Computed values

Task: estimate the DFT-LDA result for HgMnS2 (space group P3m1) (remark: not the ground state).
Answer: net magnetization 1.24 μ_B/atom

Task: estimate the DFT-LDA result for layered perovskite potassium tetrafluoronickelate(II) (remark: not the ground state).
Answer: net magnetization 0.29 μ_B/atom

Experimentally, PdMnSb (C1b, F-43m) has a saturation moment per atom of 1.32 μB.
Task: estimate the SCAN result for half-Heusler PdMnSb (AFM stacking of FM (111) layers).
Answer: net magnetization 0.00 μ_B/atom

Q: What does GGA-PBE give for Co8Nb3Ta (space group R3m) (+1.6% uniaxial strain parallel to [0001]) (remark: doubtful)?
A: The net magnetization is 0.15 μ_B/atom.

Task: estimate the WC result for Ni3CoB2 (space group Fmm2) (-1% uniaxial strain parallel to [001]).
Answer: net magnetization 0.13 μ_B/atom

Q: What does GGA-PBE give for CrPI (space group P-6m2) (on the lattice of MoPI)?
A: The net magnetization is 0.87 μ_B/atom.

Task: estimate the r²SCAN result for CsFeTiO4 (space group Imm2).
Answer: net magnetization 0.00 μ_B/atom

Q: What does DFT-LDA give for an atomically thin sheet of NiC2N2S2?
A: The net magnetization is 0.23 μ_B/atom.

Q: What does GGA-PBE give for Fe3AsO7 (space group R3m) (at the lattice parameters of Fe3PO7)?
A: The net magnetization is 1.34 μ_B/atom.

Q: What does GGA-PBEsol give for CdNi4Mn2Si (space group R-3m)?
A: The net magnetization is 0.99 μ_B/atom.

Task: estimate the GGA-PBE result for ZrCuN2 (space group R-3m).
Answer: net magnetization 0.17 μ_B/atom

Experimentally, unstrained CeSi (orthorhombic FeB-type, Pnma) has a saturation moment per atom of 0.875 μB (single crystal).
Task: estimate the GGA-PBE result for cerium monosilicide (space group Pnma) (-3% uniaxial strain parallel to [010]).
Answer: net magnetization 0.39 μ_B/atom